First-principles data

According to DFT (PBE), rutile tungsten(IV) oxide (P4_2/mnm, #136) has a density of states within about 0.2 eV of the Fermi energy of 0.283 states/eV per atom.
At the DFT (PBE) level, In4Cu (C2/m, #12) (at 6 GPa) shows a density of states within about 0.2 eV of the Fermi energy of 0.426 states/eV per atom.
According to DFT (PBE), WRu2 (Fd-3m) (on the lattice of TaRu2) has a density of states within about 0.2 eV of the Fermi energy of 1.396 states/eV per atom.
According to DFT (PBE), ordered PbSi0.5Ge1.5 (P3m1, #156) (+2% biaxial strain in the (0001) plane) has a density of states within about 0.2 eV of the Fermi energy of 0.179 states/eV per atom and an average in-plane stress (tensile positive) of 1.470 GPa.
At the DFT (PBE) level, Na2PbSnO4 (P-6m2) shows a density of states within about 0.2 eV of the Fermi energy of 0.087 states/eV per atom.
According to PW91, Ta3W4 (C2/m, #12) has a density of states within about 0.2 eV of the Fermi energy of 0.532 states/eV per atom.
At the DFT-LDA level, dimolybdenum nitride (R-3m, #166) shows a density of states within about 0.2 eV of the Fermi energy of 0.572 states/eV per atom and a mean carrier speed at the Fermi energy of 4.077 10⁵ m/s.
At the DFT-LDA level, In5Zn (R32, #155) (+1% biaxial strain in the (0001) plane) shows a density of states within about 0.2 eV of the Fermi energy of 0.462 states/eV per atom.
At the DFT (PBEsol) level, gold (at 7.5 GPa) shows a density of states within about 0.2 eV of the Fermi energy of 0.277 states/eV per atom, a mean carrier speed at the Fermi energy of 13.53 10⁵ m/s and a T_m of 1524 K. Measurements on Au (cubic, Fm-3m) at ambient pressure find a melting point of 1064.4 °C.
According to r2SCAN meta-GGA, InBiO2Te (I4mm, #107) (on the lattice of BiInO2Se) has a density of states within about 0.2 eV of the Fermi energy of 0.161 states/eV per atom.
At the DFT (PBE) level, AuAl2 (I4/mcm, #140) shows a density of states within about 0.2 eV of the Fermi energy of 0.349 states/eV per atom.
According to DFT (PBEsol), Ga4Na (I4/mmm, #139) has a density of states within about 0.2 eV of the Fermi energy of 0.213 states/eV per atom.
At the DFT (PBEsol) level, In3Cd2RhCe (P-4m2, #115) (+1% biaxial strain in the (100) plane) shows a density of states within about 0.2 eV of the Fermi energy of 1.290 states/eV per atom, a spin polarization near the Fermi level of 56.45 %, a maximum site-projected spin moment of 0.525 μB, a strain energy E_s of 1.828 meV per atom and an average in-plane stress (tensile positive) of 1.458 GPa.
According to DFT-LDA, RhRu (C2, #5) has a density of states within about 0.2 eV of the Fermi energy of 0.962 states/eV per atom.
At the DFT (PBEsol) level, Nb2TiCN2 (P3m1, #156) (+2.4% uniaxial strain along [11-20]) shows a density of states within about 0.2 eV of the Fermi energy of 0.447 states/eV per atom, a strain energy E_s of 6.058 meV per atom and a uniaxial stress σ (positive in tension) of 8.495 GPa.
According to RPBE, MnVP2 (Pmn21) (-3% uniaxial strain along [100], other dimensions held) has a density of states within about 0.2 eV of the Fermi energy of 0.760 states/eV per atom.
According to LAK, MnTiSr2O6 (P4/mmm, #123) (+2% uniaxial strain along [100], other dimensions held) (remark: not the ground state; doubtful) has a density of states within about 0.2 eV of the Fermi energy of 0.032 states/eV per atom and a spin polarization near the Fermi level of -33.47 %.
According to DFT (PBEsol), RePC (Pmm2) has a density of states within about 0.2 eV of the Fermi energy of 0.332 states/eV per atom.
According to DFT (PBEsol), TiMoSe2Te2 (P-6m2) (on the lattice of WMoSe2Te2) has a density of states within about 0.2 eV of the Fermi energy of 0.549 states/eV per atom.
According to DFT (PBE), TaTiBa2O6 (P4/mmm, #123) (+2.4% uniaxial strain along [001]) has a density of states within about 0.2 eV of the Fermi energy of 0.244 states/eV per atom.
According to r2SCAN meta-GGA, tantalum monosulfide (P-6m2, #187) has a density of states within about 0.2 eV of the Fermi energy of 0.576 states/eV per atom and a mean carrier speed at the Fermi energy of 6.647 10⁵ m/s.
At the DFT (PBE) level, Co5Ge2Si3 (P4/mmm) (at 8 GPa) shows a density of states within about 0.2 eV of the Fermi energy of 0.513 states/eV per atom, a spin polarization near the Fermi level of -26.90 % and a maximum site-projected spin moment of 0.660 μB.
According to optB86b-vdW, a free-standing 2D crystal of CrCoS2Br2 has a density of states within about 0.2 eV of the Fermi energy of 0.205 states/eV per atom, a spin polarization near the Fermi level of 35.81 % and a maximum site-projected spin moment of 2.797 μB.
According to r2SCAN+rVV10, ReMoS2Se2 (P3m1) has a density of states within about 0.2 eV of the Fermi energy of 0.473 states/eV per atom.
According to DFT (PBE), WTiO5 (Amm2, #38) (+2.4% biaxial strain in the (010) plane) (remark: doubtful) has a density of states within about 0.2 eV of the Fermi energy of 0.088 states/eV per atom.
According to DFT (PBEsol), Nb2PbCaO6 (P4/mmm, #123) has a density of states within about 0.2 eV of the Fermi energy of 0.327 states/eV per atom.
At the DFT (PBE) level, MnNaCs2F6 (Fm-3m, #225) shows a density of states within about 0.2 eV of the Fermi energy of 0.504 states/eV per atom, a spin polarization near the Fermi level of 100 % and a maximum site-projected spin moment of 3.673 μB.
At the DFT (PBE) level, CoAl (C2/m) shows a density of states within about 0.2 eV of the Fermi energy of 0.690 states/eV per atom, a spin polarization near the Fermi level of -24.77 % and a maximum site-projected spin moment of 0.555 μB.
According to DFT-LDA, L10 FePd (P4/mmm, #123) has a density of states within about 0.2 eV of the Fermi energy of 0.654 states/eV per atom, a mean carrier speed at the Fermi energy of 4.799 10⁵ m/s, a spin polarization near the Fermi level of -57.11 % and a maximum site-projected spin moment of 2.874 μB. As measured, it has an ordered moment of 3.01 μB (for Fe, extrapolated from room temperature to 0 K, by neutron diffraction).
According to DFT (PBE), Mo2As2O (R-3m, #166) has a density of states within about 0.2 eV of the Fermi energy of 0.731 states/eV per atom.
According to DFT (PBE), rocksalt indium monophosphide has a density of states within about 0.2 eV of the Fermi energy of 0.556 states/eV per atom, a mean carrier speed at the Fermi energy of 7.052 10⁵ m/s, an isotropic shear modulus μ (Hill approximation) of 35.34 GPa, a modulus of elasticity (Hill average) of 91.52 GPa and an E − E_ZB of 243.8 meV per atom. As measured, InP (F-43m) has a Young's modulus of 89 GPa. As measured, InP (zincblende, F-43m) has a shear modulus of 36.5 GPa (isotropic polycrystal average).
According to LAK, Ir2Mn5Mg (Amm2, #38) has a density of states within about 0.2 eV of the Fermi energy of 0.693 states/eV per atom, a spin polarization near the Fermi level of -2.28 % and a maximum site-projected spin moment of 3.786 μB.